First-principles data

Compound & Space group & Case & Functional & Result & measured \\
\hline
ordered Sn0.2Si0.8C & Cm, No. 8 & neutral C-on-Si antisite defect (C_Si) (site 1 of 4), 30-atom simulation cell, with respect to the elemental phases & DFT (LDA) & E_f 3.86 eV & - \\
(11-20) ordered Zr0.5Ti0.5C surface & R-3m, No. 166 & 9.6 Å thick film & DFT-PBEsol & computed energy band gap 0.00 eV & - \\
(0001) D019 Zr3Al surface & - & 5.0 Å thick film & rSCAN & WF 4.18 eV & - \\
ordered Na0.5K0.5Cl & P4/mmm, No. 123 & neutral interstitial K (K_i), 32-atom simulation cell, with respect to the elemental phases & DFT-PBE & E_f 1.42 eV & - \\
lithium orthothiophosphate (Li3PS4) & I-42m, No. 121 & (100) face, 5.5 Å thick film & PBEsol0 & computed energy band gap 4.46 eV & - \\
Cr5Te8 & P-3m1, No. 164 & - & DFT-PBE & near-Fermi-level density of states (DOS, window half-width ≈ 0.4 eV) 0.435 states/eV per atom; spin polarisation in the vicinity of the Fermi level 65.76 %; largest on-site spin moment 3.104 μ_B & - \\
niobium monocarbide (NbC) & F-43m, No. 216 & - & SevenNet-0 (machine-learned potential) & volume per atom 14.4 Å³ per atom & NbC (Fm-3m): volume = 11.16 Å³/atom (diffraction) \\
TaS2 & R-3m & I substituting for S (site 2 of 2), 1 in 16 & PBE+D3(BJ) & near-Fermi-level density of states (DOS, window half-width ≈ 0.4 eV) 0.480 states/eV per atom & - \\
Zn2C & Pnnm, No. 58 & Li on the Zn site (Li_Zn), site fraction 1/16 & DFT-PBEsol & near-Fermi-level density of states (DOS, window half-width ≈ 0.4 eV) 0.147 states/eV per atom & - \\
B2 cobalt aluminide & - & - & DFT-PBE & near-Fermi-level density of states (DOS, window half-width ≈ 0.2 eV) 0.396 states/eV per atom & - \\
Mg6As2BiSb & C2, No. 5 & neutral Sb-on-As antisite defect (Sb_As) (site 1 of 2), 30-atom host supercell & DFT-PBE & mean outward NN displacement Δr around the defect 0.103 Å; max. displacement of host atoms 0.258 Å & - \\
HfWO4 & Cmmm, No. 65 & - & DFT-PBEsol & bulk elastic modulus 254 GPa & - \\